Within mBJ, cubic Na6AsPO8 (P23) (at 2.5 GPa) is found to have a calculated minimum direct band gap of 7.265 eV.
Measurements on SiC (3C, F-43m) find a smallest direct gap of 6.0 eV (298 K). 4H-SiC (P63mc) was studied in GW (G0W0 from PBE), where its calculated minimum direct band gap equals 4.274 eV.
As measured, Zn3MgO4 (alloy, P63mc) has a band gap of 3.83 eV (film, optical absorption). Within HSE06@PBE, orthorhombic Zn3MgO4 (Amm2) ([010] axis strained uniaxially by -3%) is found to have a calculated minimum direct band gap of 2.950 eV.
As measured, NaBr (rock-salt, Fm-3m) at ambient pressure has a band gap of 7.5 eV (approximate). rock-salt NaBr (Fm-3m) (at 3 GPa) was studied in DFT (r2SCAN), where its calculated minimum direct band gap equals 5.415 eV.
monoclinic VScAs2Br2 (Pm) ([010] axis strained uniaxially by +0.5%) was studied in GW (G0W0 from PBE), where its calculated minimum direct band gap equals 1.054 eV.
MoSSe (P63mc) (+2.4% biaxial strain in the (0001) plane) was studied in PBE0, where its calculated minimum direct band gap equals 2.628 eV.
Experiment gives Ti2SrBaO6 (alloy, Pm-3m) a smallest direct gap of 3.96 eV (film, optical transmittance). Within PBEsol0, tetragonal Ti2SrBaO6 (I4mm) is found to have a calculated minimum direct band gap of 3.970 eV.
Sc2O2Se (I4/mmm) was studied in AM05, where its calculated minimum direct band gap equals 2.001 eV.
rhombohedral Al2Sc2YN5 (R3m) (at 1.5 GPa) was studied in MS2, where its calculated minimum direct band gap equals 1.599 eV.
tetragonal Cd3SeTe2 (I-4m2) (at 4.5 GPa) was studied in hybrid DFT (HSE06), where its calculated minimum direct band gap equals 1.463 eV.
Within WC, cubic Ge2ZrTiO6 (Fm-3m) is found to have a calculated minimum direct band gap of 1.595 eV.
orthorhombic Al2Se2ClBr (Pmm2) (under biaxial strain of +2.4% in the (001) plane) was studied in PBE+D3(BJ), where its calculated minimum direct band gap equals 1.529 eV.
Within HSE06@PBE, trigonal Cd2Cl3Br (P3m1) is found to have a calculated minimum direct band gap of 3.997 eV.
In experiments on PbHfO3 (perovskite, Pbam), the band gap is 3.4 eV (optical measurement). Within DFT-PBE, cubic PbHfO3 (Pm-3m) is found to have a calculated minimum direct band gap of 2.424 eV.
Within r²SCAN+rVV10, trigonal Ge2BiAsTe5 (P3m1) is found to have a calculated minimum direct band gap of 0.355 eV.
Within DFT-PBE, K2NaAlF6 (Fm-3m) (-1% biaxial strain in the (111) plane) is found to have a calculated minimum direct band gap of 6.887 eV.